Computed values

| Formula | Space group | Case | Theory | Remark | Result | lab value |
|---|---|---|---|---|---|---|
| AlTaO₄ (aluminum tantalate) | C2/m | in the GaTaO₄ lattice | DFT-r2SCAN | without LO-TO splitting | highest optical phonon frequency at Γ 890 1/cm | - |
| MnCu | P4/mmm | - | LDA (VWN) | - | N(E) within ~0.4 eV of EF 0.773 states/eV per atom; largest local spin magnetic moment μ_spin 3.218 μB | - |
| K₆AgAuO₂ | P6̄m2 | - | AM05 | doubtful | hole eff. mass (directional harmonic avg.) 3.173 mₑ | - |
| ordered In₀.₂Al₀.₈P₀.₈Sb₀.₂ | R3m | +3% strain along the [112̄0] axis, no transverse cell relaxation | GAM | - | energy relative to the unstrained structure 8.028 meV atom⁻¹; longitudinal stress in uniaxial tension (+) or compression (−) 3.617 GPa | - |
| ordered Cd₀.₄Mg₀.₄Zn₀.₂Se | R3m | - | DFT-PBEsol | - | effective mass of electrons 0.11 mₑ | - |
| Cd3Te2Cl2 | I213 | - | PBE0-1/3+SOC | - | computed bandgap energy 3.47 eV | - |
| Nb₃Al₅ | Fmm2 | - | DFT-r2SCAN | - | N(E) within ~0.2 eV of EF 0.627 states/eV per atom | - |
| CdInPSe | R3m | -1.5% [0001] uniaxial strain | DFT-r2SCAN | - | volume per atom 27.0 Å³ per atom | - |
| Zr₃NbAg₂ | P4/mmm | - | r²SCAN-L | - | volume per atom 20.5 Å³ per atom | - |
| HfZr2TiO8 | P-42m | -0.5% biaxial strain in the (100) plane | DFT-HSE06 | - | computed bandgap energy 5.14 eV | - |
| Ag2TiF6 | P-31m | - | DFT-PBEsol | - | ΔEf -2.31 eV/atom | - |
| AgIr₇ | P4/mmm | - | SevenNet-0 (machine-learned potential) | - | softest optical mode frequency at q = 0 (negative if unstable) 38.07 1/cm | - |
| Sr₂Pd₃In | R3̄m | - | optB88-vdW | - | softest optical mode frequency at q = 0 (negative if unstable) 55.97 1/cm | - |
| MoSi2-type Zr₂Pd | - | under +3% shear between [110] and [001] | DFT (LDA) | - | N(E) within ~0.2 eV of EF 0.659 states/eV per atom; average Fermi velocity 4.331 10⁵ m/s; energy relative to the unstrained structure 3.710 meV atom⁻¹; shear component of the stress tensor 2.090 GPa | - |
| CsN₃ (cesium azide) | R3̄m | - | DFT (LDA) | - | bulk modulus B0 22 GPa | CsN3 (I4/mcm): bulk modulus 18 GPa (powder, 295 K, synchrotron XRD in a diamond anvil cell) |
| Ru₂C | Pnnm | in the Co₂C lattice | HISS | - | computed bandgap energy 0.00 eV | - |
| BaS3 | P-421m | - | DFT-HSE06 | - | computed bandgap energy 2.44 eV | BaS3 (P-421m): optical gap 2.6 eV (give or take 0.1, at room temperature, from a Tauc plot of transmittance, on a polycrystalline film) |
| ordered LaSn₀.₅Ge₀.₅ | Pm | - | HISS | - | computed bandgap energy 0.00 eV | - |
| 1T-vanadium diselenide | - | under +3% shear between [11̄00] and [112̄0] | DFT (LDA) | - | magnetic moment 0.04 Bohr magnetons per atom | - |
| LaSiAl₃ | I4mm | - | r²SCAN+SOC | - | N(E) within ~0.2 eV of EF 0.387 states/eV per atom | - |
| Rb₂BeCdAs₂ | P4̄m2 | - | DFT-PBEsol | - | effective mass of electrons 0.09 mₑ | - |
| Li₂MgGeTe₄ | I4̄ | (001)-plane biaxial strain: +1% | DFT-PBEsol | - | volume per atom 30.9 Å³ per atom | - |
| V₅Au | Cmmm | - | optB88-vdW | - | computed bandgap energy 0.00 eV | - |
| SnSi₄Ge₂C | Pm | - | DFT-r2SCAN | - | min. Si–1NN distance 1.887 Å; longest Si bond length in the first coordination shell 2.541 Å | - |